Calculated properties

Crystal	Symmetry	Case	Method	Remark	Result	expt.
Ba2Ti2SnO8	C2/m	-	r²SCAN+rVV10	doubtful	reciprocal of the direction-averaged inverse hole effective mass 1.433 m_0	-
Na3P	Pm-3m	-	HSE06	-	bulk modulus B 14 GPa	Na3P (hexagonal Na3As-type, P63/mmc): bulk modulus = 26.5 GPa (powder, 300 K, XRD pressure-volume data)
YFeB	P4/nmm	+1% biaxial strain in the (001) plane	LDA	doubtful	V/N 15.2 Å3/atom	-
Sn3Br2I4	P-3m1	at 6 GPa	rev-vdW-DF2	-	computed energy band gap 0.94 eV	-
TiBi2RuO6	R3	-	r²SCAN	-	V/N 12.2 Å3/atom	-
Sc2VAsO8	I-4	+2% [001] uniaxial strain, lateral dimensions fixed	LDA	-	computed smallest valence-to-conduction band gap at the same k-point 2.682 eV	-
ZrP2O6H2	P-3m1	-0.8% biaxial strain parallel to (0001)	rev-vdW-DF2	-	E_strained − E_unstrained 0.994 meV per atom; avg. in-plane stress (+ = tension) -1.595 GPa	-
CN6O	Pnma	+1.5% biaxial strain parallel to (001)	r²SCAN0	-	computed smallest valence-to-conduction band gap at the same k-point 5.857 eV	-
TaWMo4CuIr	Pmm2	+3% biaxial strain parallel to (010)	HSE06	doubtful: the average over energy may be far from the value at the Fermi level itself, and can even change the other way	N(E) within ~0.2 eV of EF 0.600 states/eV per atom	-
CoSnCl6	R-3	-	PBEsol+SOC	-	largest atomic spin magnetic moment 2.445 Bohr magnetons; highest atom-resolved orbital moment mL in absolute value 0.161 Bohr magnetons	-
Sr5Mn5O13	P4/m	-	PBEsol	not the ground state	V/N 12.1 Å3/atom	volume = 12.29 Å³/atom (293 K, diffraction)
Zr2PdCu3Al2	P3m1	-	r²SCAN	-	lattice parameter a 4.238 Å; cell length c 8.114 Å; crystal density 7.020 g/cm3; mean nearest-neighbour (NN) spacing 2.578 Å	-